Compound  Space group  System  Method  Remark  Result  measured
MoSiC₂  P3m1, no. 156  -  GGA-PBE  -  volume 12 Å³/atom  -
CO₂  C2, no. 5  (001) biaxial strain, ε = -1.5%  PET-MAD-S 1.6+D3(BJ) (machine-learned potential)  -  energy relative to the unstrained cell 3.793 meV/atom; mean in-plane stress, positive in tension -4.609 GPa  -
antifluorite K₂Se  Fm3̄m, no. 225  -  vdW-DF-cx  -  volume 38 Å³/atom  volume 37.69 Å³/atom (diffraction)
gamma-AlH₃  -  uniaxial [100] strain of +2%  GGA-PBEsol  -  volume 10 Å³/atom  unstrained AlH3 (Pnnm): volume 9.52 Å³/atom (293 K, diffraction)
PtPdSe₂S₂  -  two-dimensional (2D) nanosheet, biaxial in-plane strain ε = -0.8%  GGA-PBEsol  -  ionization potential 5.5 eV  -
magnesium copper oxide MgCu₃O₄  P4̄3m, no. 215  -  MACE-MPA-0 (machine-learned potential)  -  shear modulus (Hill average) 15.66 GPa; Young's modulus (Hill average) 45.03 GPa; elastic constant C11 126.2 GPa; elastic constant C12 118.5 GPa; elastic constant C44 35.77 GPa  -
hafnium titanium sulfide HfTi₃S₈  I4̄2m, no. 121  -  PET-OMat-S (machine-learned potential)  -  volume 19 Å³/atom  -
AuBSi  P6₃/mmc, no. 194  -  MACE-MPA-0 (machine-learned potential)  doubtful: it relaxed to a cell whose proportions differ from the given one's by over 8%  formation energy 0.5 eV/atom  -
indium copper oxide In₃Cu₅O₄  C2, no. 5  (001) biaxial strain, ε = +2%  vdW-DF-cx  -  theoretical band gap 0.0 eV  -
nickel iron fluoride NiFeF₅  C2/c, no. 15  -  PBE+U  -  formation energy -2.5 eV/atom  -
nickel silicide NiSi₂  I4/mcm, no. 140  (001) biaxial strain, ε = +1.6%  GFN1-xTB (tight binding)  -  energy relative to the unstrained cell 2.436 meV/atom; mean in-plane stress, positive in tension 1.753 GPa  -
HfGeO₄  I4₁/a, no. 88  -  optB88-vdW  doubtful  hole mass (harmonic mean over directions) 2.040 m_e  -
AlGaSe2Te  R3m  -  PBE+D3(BJ)  -  volume 23 Å³/atom  -
niobium nitride NbN  I4₁md, no. 109  (001)-plane biaxial strain: -2.25%, cell clamped out of plane  PBE0@PBE  -  theoretical smallest direct gap 1.963 eV  -
BiFeO3  P4mm  -  rev-vdW-DF2  not the ground state  volume 13 Å³/atom  BiFeO3 (R3c): volume 12.47 Å³/atom (295 K, diffraction)
AgCuCl2  R-3m  at 4 GPa  GGA-PBEsol  -  lattice constant a 3.478 Å; lattice constant c 19.22 Å; density 5.997 g/cm³; mean distance to the nearest neighbour 2.510 Å; shortest distance from Cu to its first shell of neighbours 2.446 Å; longest distance from Cu to its first shell of neighbours 2.446 Å  -
magnesium zinc scandium oxide MgZnSc₄O₈  F4̄3m, no. 216  in the MgZnIn₄O₈ lattice  r²SCAN  -  mean distance to the nearest neighbour 2.106 Å; mean distance from the Sc site to its 6 nearest neighbours 2.153 Å  -
barium strontium molybdenum oxide BaSrMo₂O₆  P4/mmm, no. 123  (110) biaxial strain, ε = +2%  GGA-PBEsol  -  strain normal to the (110) plane -1.571 %  -
Hg2SSe  P3m1  -3% biaxial strain in the (0001) plane, other dimensions held  SevenNet-0 (machine-learned potential)  without LO-TO splitting  highest zone-center phonon 249 cm-1  -
Mg-Cu-Zn compound MgCu₆Zn  P4/mmm, no. 123  (110) biaxial strain, ε = +1.6%  GGA-PBEsol  -  density of states within about 0.2 eV of the Fermi level 0.297 states/eV per atom; energy relative to the unstrained cell 4.027 meV/atom; mean in-plane stress, positive in tension 3.564 GPa  -
Si2GeO6  C222  +3% biaxial strain in the (100) plane, other dimensions held  rigid-ion Morse (force field)  -  energy relative to the unstrained cell 23.44 meV/atom; mean in-plane stress, positive in tension 7.997 GPa  -
FeNiP₂Cl₂  Pm, no. 6  at a pressure of 6 GPa  r²SCAN  -  lattice constant b 3.255 Å; lattice constant c 5.397 Å; density 4.505 g/cm³; mean distance to the nearest neighbour 2.169 Å; mean distance from the Cl site to its 4 nearest neighbours 2.557 Å  -
InGa3Al2Sb6  P3m1  -  PET-OMAD-S (machine-learned potential)  -  volume 30 Å³/atom  -
beta-Si₃N₄  P6₃/m, no. 176  shear strain of +4.5% between the [11̄00] and [112̄0] directions  HSE06@PBE  -  theoretical band gap 5.7 eV  unstrained Si3N4 (cubic spinel, Fd-3m): band gap 4.8 eV (powder, soft X-ray absorption and emission spectroscopy)